## orthorhombic HfZrSi (hafnium zirconium silicide) (space group Ima2, orthorhombic)
DFT-LDA results
DOS within ~0.4 eV of E_F: 0.537 states/eV per atom

## cubic Mn4Co4BiSb3 (manganese cobalt bismuth antimonide) (space group P-43m, cubic), keeping the Mn4Rh4BiSb3 lattice
DFT (r2SCAN) results
DOS within ~0.4 eV of E_F: 0.984 states/eV per atom
degree of spin polarisation around E_F: -51.67 %

## monoclinic Ta5Cu intermetallic (space group P2/m, monoclinic)
DFT-LDA results
DOS within ~0.4 eV of E_F: 0.780 states/eV per atom

## Ti2SnAsTe2 (space group P-4m2)
r2SCAN+rVV10 results
DOS within ~0.4 eV of E_F: 0.578 states/eV per atom

## tetragonal Co3RuPd4Si4 (cobalt ruthenium palladium silicide) (space group I-42m, tetragonal)
HSE12s results
remark: doubtful: the cell isn't fully relaxed
DOS within ~0.4 eV of E_F: 0.171 states/eV per atom
degree of spin polarisation around E_F: -43.54 %
largest local magnetic moment (spin contribution): 2.123 Bohr magnetons
mixing energy relative to CoPdSi and RuPdSi in the P4/nmm structure: -343.0 meV/atom

## rhombohedral NiPd2Pt3Sb6 (nickel palladium platinum antimonide) (space group R-3, rhombohedral)
DFT (r2SCAN) results
DOS within ~0.4 eV of E_F: 0.487 states/eV per atom
max. Γ phonon freq. (computed cell): 200.6 cm⁻¹
mixing energy relative to NiPtSb2 and PdPtSb2 in the P-3m1 structure: 12.58 meV/atom

## AgInSe2 (space group Pmn21)
DFT (PBEsol) results
DOS within ~0.4 eV of E_F: 0.101 states/eV per atom
shear modulus (VRH average): 12.53 GPa
VRH-averaged elastic modulus E: 34.72 GPa
max. Γ phonon freq. (computed cell): 231.2 cm⁻¹
Poisson's ratio (Voigt–Reuss–Hill average): 0.386
longitudinal acoustic velocity (polycrystalline average): 3.423 km s⁻¹
experiment: AgInSe2 (tetragonal chalcopyrite, I-42d): longitudinal speed of sound 3.296 km/s (ceramic, ultrasonic resonance interference)

## tetragonal La3MnN (lanthanum manganese nitride) (space group P4/mmm, tetragonal)
DFT (PBEsol) results
DOS within ~0.4 eV of E_F: 1.071 states/eV per atom
degree of spin polarisation around E_F: -22.43 %
max. Γ phonon freq. (computed cell): 361.4 cm⁻¹
largest local magnetic moment (spin contribution): 3.386 Bohr magnetons

## cubic Ni3PdGa8 intermetallic (space group Pm-3m, cubic)
MS-PBEl results
remark: doubtful
DOS within ~0.4 eV of E_F: 0.353 states/eV per atom

## orthorhombic FeCoPt2Ni4 intermetallic (space group C222, orthorhombic)
DFT (r2SCAN) results
DOS within ~0.4 eV of E_F: 0.800 states/eV per atom
degree of spin polarisation around E_F: -65.51 %
max. Γ phonon freq. (computed cell): 267.4 cm⁻¹
largest local magnetic moment (spin contribution): 3.308 Bohr magnetons
mixing energy relative to CoPtNi2 and FePtNi2 in the I-4m2 structure: -3.252 meV/atom

## Pd9InSb2 (space group P-3m1), +4.5% shear strain between [0001] and [1-100]
DFT (PBEsol) results
DOS within ~0.4 eV of E_F: 0.385 states/eV per atom
energy difference ΔE with respect to the unstrained lattice: 5.163 meV/atom
shear component of the stress tensor: 2.256 GPa

## monoclinic YMoO4 (yttrium molybdenum oxide) (space group C2/c, monoclinic)
DFT (r2SCAN) results
DOS within ~0.4 eV of E_F: 0.188 states/eV per atom
degree of spin polarisation around E_F: 97.65 %
max. Γ phonon freq. (computed cell): 804.3 cm⁻¹

## orthorhombic ZrTi3Pd2 intermetallic (space group Amm2, orthorhombic)
LAK results
DOS within ~0.4 eV of E_F: 0.696 states/eV per atom

## orthorhombic HfRu2Ga intermetallic (space group Immm, orthorhombic)
BEEF-vdW results
DOS within ~0.4 eV of E_F: 0.894 states/eV per atom

## tetragonal Ba10LaMg intermetallic (space group I4/mmm, tetragonal)
LDA+U results
DOS within ~0.4 eV of E_F: 1.599 states/eV per atom

## trigonal Nb3Ge2Sn (space group P3m1, trigonal)
r2SCAN+SOC results
DOS within ~0.4 eV of E_F: 0.807 states/eV per atom

## trigonal Sn3WS6Se2 (space group P3m1, trigonal)
mBEEF results
DOS within ~0.4 eV of E_F: 0.173 states/eV per atom

## rhombohedral MgTaN2 (magnesium tantalum nitride) (space group R-3m, rhombohedral)
r2SCAN+SOC results
DOS within ~0.4 eV of E_F: 0.273 states/eV per atom

## tetragonal La4Rh4PbSi3 (lanthanum rhodium lead silicide) (space group I4mm, tetragonal)
hybrid DFT (HSE06) results
DOS within ~0.4 eV of E_F: 0.379 states/eV per atom

## Ca3AlO (space group Pm-3m)
DFT-LDA results
DOS within ~0.4 eV of E_F: 0.593 states/eV per atom

## Si5C (space group Cm)
optB88-vdW results
DOS within ~0.4 eV of E_F: 0.102 states/eV per atom

## orthorhombic Mg3Y6Al2In intermetallic (space group Immm, orthorhombic), +4.5% shear deformation between [010] and [001]
DFT (r2SCAN) results
DOS within ~0.4 eV of E_F: 0.580 states/eV per atom
energy difference ΔE with respect to the unstrained lattice: 9.982 meV/atom
shear component of the stress tensor: 2.777 GPa

## tetragonal La6Zn4AlIn intermetallic (space group I4/mmm, tetragonal)
r2SCAN+SOC results
DOS within ~0.4 eV of E_F: 0.883 states/eV per atom

## MgMn2O3 (space group Immm)
DFT (PBEsol) results
remark: not the ground state
DOS within ~0.4 eV of E_F: 0.328 states/eV per atom
degree of spin polarisation around E_F: 8.11 %
max. Γ phonon freq. (computed cell): 470.3 cm⁻¹
largest local magnetic moment (spin contribution): 4.022 Bohr magnetons